Calculations on Ti4C3N in Pm-3m with LDA yield a mean atomic volume of 9.5 A^3/atom.
With PET-OMat-S+D3(BJ) (machine-learned potential), we obtain for AsSbSTe2 in R3m a min. optical phonon freq. at Γ (imag. as negative) of 46.83 cm-1.
With revTPSS, we obtain for NiAs-type MoN in P63/mmc a density of states within about 0.2 eV of the Fermi energy of 0.462 states/eV per atom and an average v_F of 7.153 10⁵ m/s.
Calculations on Cu2BiBr in P-6m2 with PET-OMat-S (machine-learned potential) yield a min. optical phonon freq. at Γ (imag. as negative) of -25.67 cm-1.
With LDA (VWN), we obtain for WHf in Pm-3m (under biaxial strain of +1.6% in the (110) plane) a density of states within about 0.2 eV of the Fermi energy of 1.571 states/eV per atom and an average v_F of 4.983 10⁵ m/s.
With LDA, we obtain for ReCl6 in R-3 (under uniaxial strain of -2% in the [0001] direction) a calculated bandgap of 0.00 eV.
With PBE, we obtain for Mn3Ta3Sb2 in Pmm2 (under biaxial strain of -2.4% in the (010) plane) a mean atomic volume of 16.1 A^3/atom.
Calculations on ordered Zr0.5Ti0.5O2 in P-4m2 (at a pressure of 20 GPa) with PBE (remark: doubtful) yield an electron effective mass of 0.95 m_0.
Experimentally, TlBr (Pm-3m) has a bulk modulus of 22.5 GPa (298 K, adiabatic). Calculations on rocksalt TlBr with AM05 yield an incompressibility of 22 GPa.
Calculations on BaAlSn in P-6m2 with r2SCAN yield a ρ of 4.819 g/cm3, an average nearest-neighbor distance ⟨d_NN⟩ of 3.034 Å, an a of 4.641 Å, a unit-cell edge length c of 5.228 Å and an average Sn-site bond length (3 nearest neighbors) of 2.680 Å.
With BLYP, we obtain for bcc Ta a density of states within about 0.2 eV of the Fermi energy of 1.434 states/eV per atom and an average v_F of 5.698 10⁵ m/s.
Calculations on PbSi2C3 in I-4m2 with PBEsol yield a formation energy per atom of 0.44 eV per atom.
Measurements on AgGaS2 (I-42d) find a formation enthalpy of -302.8 kJ/mol (298 K, EMF). Calculations on AgGaS2 in Amm2 with PET-MAD-S 1.6 (machine-learned potential) yield a formation energy per atom of -0.30 eV per atom.
Calculations on sphalerite (ZnS) (under biaxial strain of +2% in the (111) plane) with PBE yield a strain energy per atom of 6.630 meV per atom and an average of the two in-plane principal stresses (tension taken as positive) of 2.721 GPa.
With PBEsol, we obtain for 10H-SiC in P3m1 (+2% [0001] uniaxial strain, lateral dimensions fixed) an average nearest-neighbor distance ⟨d_NN⟩ of 1.892 Å, a shortest Si–neighbor distance in the first coordination shell of 1.891 Å and a longest Si bond length in the first coordination shell of 1.923 Å.
Calculations on TaWSb2 in P-6m2 with MACE-MPA-0 (machine-learned potential) yield a shear modulus (VRH average) of 53.97 GPa, an E_VRH of 145.7 GPa, an elastic stiffness coefficient c11 of 211.7 GPa, an elastic stiffness coefficient c12 of 103.4 GPa, an elastic stiffness coefficient c13 of 170.0 GPa and an elastic stiffness coefficient c33 of 215.4 GPa.
Calculations on Be15V6Cu8 in Fm-3m with PBE yield an a of 10.53 Å.
Calculations on V8NiCo3 in Pm-3m with PBEsol yield a density of states within about 0.4 eV of the Fermi energy of 1.553 states/eV per atom and a spin polarization around the Fermi energy of 5.12 %.
With r2SCAN, we obtain for Y2MgC2 in P-6m2 (with the lattice vectors of MgSc2C2) a calculated lowest direct bandgap of 0.548 eV.
With PBE, we obtain for Cr4MgTe8 in R-3m a density of states within about 0.4 eV of the Fermi energy of 0.440 states/eV per atom, a spin polarization around the Fermi energy of 46.04 % and a largest local magnetic moment (spin contribution) of 3.041 Bohr magnetons.
With PBE, we obtain for CrVSi4 in P2 a formation energy per atom of -0.41 eV per atom.
As measured, Bi (R-3m) has a volume of 35.38 Å³/atom (diffraction). With revTPSS, we obtain for rhombohedral Bi a mean atomic volume of 34.7 A^3/atom.
Calculations on ordered In0.5Al0.5As in P3m1 (under uniaxial strain of +1.2% in the [0001] direction) with PBEsol yield a mean atomic volume of 25.6 A^3/atom.
With HSE06, we obtain for a two-dimensional crystal of PbCl2 (uniaxially strained by +1% along a shortest lattice vector) an electron affinity (EA) of 3.89 eV.